{"compound": "NaPF4", "space_group": "R-3m", "method": "rev-vdW-DF2", "remark": "doubtful", "electron effective mass [m_0]": 2.31}
{"compound": "Mg2CdZn3O6", "space_group": "P3m1", "method": "HSE06@PBE", "calculated energy gap [eV]": 1.8}
{"compound": "NbC", "space_group": "P-6m2", "expt.": "NbC (Fm-3m): volume = 11.16 Å³/atom (diffraction)", "method": "DFT (PBE)", "volume [Å³/atom]": 12}
{"compound": "PtNi3AuZn3", "space_group": "P-4m2", "system": "biaxial ε_∥ = -1.6%, (100) plane", "method": "DFT (PBE)", "E_strain [meV/atom]": 3.843, "average in-plane stress (tensile positive) [GPa]": -2.929}
{"compound": "SnGeSe2", "space_group": "Pmn21", "system": "+0.8% biaxial strain in the (010) plane", "method": "SCAN", "calculated minimum vertical band gap [eV]": 0.983}
{"compound": "MoWAl2N4", "space_group": "P3m1", "method": "DFT (PBEsol)", "calculated energy gap [eV]": 0.0}
{"compound": "TaWMo2Se8", "space_group": "Pmm2", "system": "biaxial ε_∥ = -2.4%, (010) plane", "method": "optB88-vdW", "calculated energy gap [eV]": 0.0}
{"compound": "ZrS2", "system": "two-dimensional (2D) nanosheet, uniaxial ε = +4% along the shortest lattice translation", "method": "DFT (r2SCAN)", "electron affinity [eV]": 5.2}
{"compound": "Li2AgSn", "space_group": "Fm-3m", "expt.": "volume = 17.68 Å³/atom (diffraction)", "method": "DFT (PBEsol)", "volume [Å³/atom]": 17}
{"compound": "TiSnS4", "space_group": "P3m1", "method": "PBE+D3(BJ)", "cell length a [angstrom]": 3.531, "unit cell dimension c [angstrom]": 11.48, "ρ [g/cm3]": 3.949, "mean NN distance [angstrom]": 2.497}
{"compound": "IrPb", "space_group": "P6/mmm", "expt.": "IrPb (P63/mmc): volume = 19.21 Å³/atom (diffraction)", "method": "PET-OMAD-S (machine-learned potential)", "volume [Å³/atom]": 21}
{"compound": "LiOH", "space_group": "P4/nmm", "system": "[110] axis strained uniaxially by -2.4%", "method": "r2SCAN+D3(BJ)", "E_strain [meV/atom]": 1.276, "tension-positive uniaxial stress [GPa]": -2.041}
{"compound": "ZrOS", "space_group": "F-43m", "method": "TASK", "electron effective mass [m_0]": 0.60}
{"compound": "ZnIn2Se4", "space_group": "Aem2", "expt.": "ZnIn2Se4 (alloy, I-42m): smallest direct gap = 1.82 eV", "method": "HSE06@PBE", "calculated minimum vertical band gap [eV]": 1.746}
{"compound": "Cs4SnTeS3", "space_group": "Imm2", "system": "Cm-type order, 33% pairs of dissimilar atoms", "method": "DFT (PBEsol)", "remark": "doubtful", "hole effective mass (harmonic mean over directions) [m_0]": 2.222}
{"compound": "MnVAs2Br2", "space_group": "Pm", "system": "[010], [001] shear strain component = +3%", "method": "DFT (PBEsol)", "remark": "doubtful", "electronic density of states near the Fermi level (within about 0.2 eV) [states/eV per atom]": 0.418, "spin polarization P close to the Fermi level [%]": 7.43}